Calculated properties

formula, space group, system, method, result, lab value
CoNi3, P63/mmc, -, r2SCAN, E_form 0.0 eV atom⁻¹, -
4H-ZnS, -, -, HSE06, calculated Eg 3.4 eV, band gap = 3.85 eV (4H)
HfTi4N5 (hafnium titanium nitride), "I4/m, tetragonal", -, GFN1-xTB (tight binding), VRH shear modulus G 108.0 GPa; Young's modulus E in the Hill approximation 278.9 GPa; elastic tensor component C11 375.1 GPa; elastic tensor component C12 148.7 GPa; elastic tensor component C13 140.2 GPa; elastic tensor component C33 390.6 GPa, "Ti0.8Hf0.2N (alloy, Fm-3m): Young's modulus = 447 GPa (film, Berkovich nanoindentation)"
Sn3SO6, -, "free-standing 2D crystal, lattice fixed to that of Pb3SO6", GLLB-SC, electron band mass 0.55 m_0, -